{"compound": "FeCoF4", "space_group": "#65", "system": "-2.4% uniaxial strain along [010], other dimensions held", "method": "DFT-HSE06", "largest spin moment on one atom [μB]": 3.727}
{"compound": "L12 Ni3Fe", "space_group": "#221", "experiment": "saturation moment per atom = 1.183 μB (magnetic induction)", "method": "PW91", "magnetic moment [μB per atom]": 1.16}
{"compound": "NiN", "space_group": "#216", "method": "DFT-r2SCAN", "density of states within about 0.2 eV of the Fermi level [states/eV per atom]": 0.852, "mean Fermi velocity [10⁵ m/s]": 5.147}
{"compound": "CuZnH2", "space_group": "#123", "method": "DFT (LDA)", "remark": "doubtful: it includes the strain energy of another functional's geometry", "formation energy [eV per atom]": 0.43}
{"compound": "VTaC2", "space_group": "#141", "system": "+1% uniaxial strain along [100]", "method": "DFT-PBEsol", "density of states within about 0.2 eV of the Fermi level [states/eV per atom]": 0.501, "energy relative to the unstrained cell [meV/atom]": 2.079, "uniaxial stress, positive in tension [GPa]": 6.490}
{"compound": "Mn2SeTe", "space_group": "P3m1", "method": "MACE-MPA-0 (machine-learned potential)", "remark": "not the ground state", "formation energy [eV per atom]": -0.27}
{"compound": "beta-Zr2N2S", "system": "-3% uniaxial strain along [1-100]", "method": "DFT (LDA)", "lowest optical phonon at the zone centre (negative if imaginary) [cm⁻¹]": 71.73, "mean electronic relative permittivity": 9.882, "long-wavelength refractive index (mean over directions)": 3.144}
{"compound": "Hg3S2Te", "space_group": "#119", "method": "PET-OMAD-S (machine-learned potential)", "elastic constant C44 [GPa]": 13.92, "Poisson's ratio (Hill average)": 0.398, "longitudinal speed of sound in a polycrystal [km/s]": 2.900, "transverse speed of sound in a polycrystal [km/s]": 1.194, "elastic Debye temperature [K]": 132.1}
{"compound": "wurtzite GaN", "space_group": "P63mc", "system": "+1% uniaxial strain along [11-20]", "experiment": "unstrained GaN (P63mc): band gap = 3.39 eV (bulk)", "method": "HSE06@PBE", "calculated band gap [eV]": 3.15}
{"compound": "Mg4TiSnO8", "space_group": "F-43m", "method": "DFT-PBEsol", "density [g/cm³]": 4.262, "mean distance to the nearest neighbour [Å]": 1.947, "lattice constant a [Å]": 8.483, "mean distance from the Ti site to its 4 nearest neighbours [Å]": 1.849}
{"compound": "BiScSeTe2", "system": "two-dimensional (2D) nanosheet", "method": "DFT-PBEsol", "remark": "doubtful: the k-points may have missed a band edge, or a crossing of bands", "ionization energy [eV]": 5.40}
{"compound": "Hg5S3SeTe", "space_group": "R3m", "method": "Stillinger-Weber (force field)", "volume [Å³ per atom]": 27.2}